Computed values

Within PET-MAD-S 1.6 (machine-learned potential), CuBaGe2 (space group Cmcm, #63) is found to have a cell volume per atom of 22.5 Å3/atom.

La4GePTe2 (space group Cmmm, #65) was studied in GGA-PBEsol, where its cell volume per atom equals 30.4 Å3/atom.

Within PET-OMat-S (machine-learned potential), Co3RuNb2 (space group R-3m, #166) is found to have a cell volume per atom of 13.4 Å3/atom.

ZrTiTe2 (space group P-6m2) (1 + 1 superlattice) was studied in WC, where its cell volume per atom equals 21.9 Å3/atom.

Within r²SCAN, IrRh3 (space group I4/mmm, #139) is found to have a cell volume per atom of 13.9 Å3/atom.

In the lab, Ni2Ta (I4/mmm) shows a volume of 13.11 Å³/atom (diffraction). MoSi2-type Ni2Ta was studied in r²SCAN, where its cell volume per atom equals 12.9 Å3/atom.

PbPdS (space group Pca21, #29) was studied in GGA-PBEsol, where its cell volume per atom equals 20.1 Å3/atom.

Within GGA-PBEsol, AlAg2Sr (space group Cmcm, #63) is found to have a cell volume per atom of 22.8 Å3/atom.

NbSnAs (space group P4/nmm) was studied in r²SCAN, where its cell volume per atom equals 20.0 Å3/atom.

Li2Ni3Cu3 (space group R-3m, #166) (superlattice, 2/2 stacking) was studied in MACE-MPA-0 (machine-learned potential), where its cell volume per atom equals 11.5 Å3/atom.

MoWNi6 (space group P4/mmm) (1 + 1 superlattice) was studied in GGA-PBEsol, where its cell volume per atom equals 11.7 Å3/atom.

Within r²SCAN, Al3CuRh2Pt2 (space group Pmmm, #47) (superlattice, 3/3 stacking) is found to have a cell volume per atom of 13.6 Å3/atom.